| Compound | Space group | System | Functional | Remark | Polycrystalline longitudinal elastic wave velocity v_l [km s⁻¹] | Aggregate shear-wave velocity V_S [km s⁻¹] | Θ_D (elastic) [K] | measured |
|---|---|---|---|---|---|---|---|---|
| WPt7 | Fm-3m | - | r2SCAN meta-GGA | - | 4.314 | 1.912 | 258.6 | - |
| Ba4Al6O12Se | I-43m, No. 217 | - | MACE-MPA-0 (machine-learned potential) | - | 5.742 | 3.177 | 391.4 | - |
| wurtzite aluminum antimonide | P6_3mc, No. 186 | - | r2SCAN meta-GGA | - | 4.844 | 2.756 | 295.0 | AlSb (F-43m): longitudinal speed of sound = 4.91 km/s, transverse speed of sound = 2.84 km/s; AlSb (zincblende, F-43m): Debye temperature = 292 K (300 K) |
| half-Heusler TiNiPb | - | - | EAM (force field) | - | 3.490 | 0.975 | 117.9 | - |
| PuIn3 | Pm-3m | - | HSE06 hybrid DFT | not the ground state; doubtful | 2.446 | 0.939 | 108.2 | - |
| IrGe | P6_3/mmc, No. 194 | - | HSE06 hybrid DFT | - | 4.791 | 2.360 | 313.0 | IrGe (Pnma): Debye temperature = 160 K (polycrystal, calorimetric, T^3 term of normal-state low-temperature heat capacity) |
| Pd6Cu2B | Fm-3m, No. 225 | on the lattice of Pd6Ag2B | MACE-MPA-0 (machine-learned potential) | - | 3.915 | 1.964 | 265.0 | - |
| Ni2Cu3 | Immm, No. 71 | - | DFT (PBEsol) | - | 5.599 | 2.847 | 428.9 | - |
| NpSb | Fm-3m | - | MACE-MPA-0 (machine-learned potential) | - | 3.216 | 1.850 | 196.3 | - |
| MnGeSb2O8 | Cmmm, No. 65 | - | DFT (PBEsol) | not the ground state | 6.871 | 3.545 | 529.2 | - |
| TaIrCo4 | F-43m | - | DFT (PBEsol) | - | 5.327 | 2.817 | 411.1 | - |
| Nb2MoIr | Fm-3m, No. 225 | - | PET-OMat-S (machine-learned potential) | - | 5.308 | 2.579 | 338.1 | - |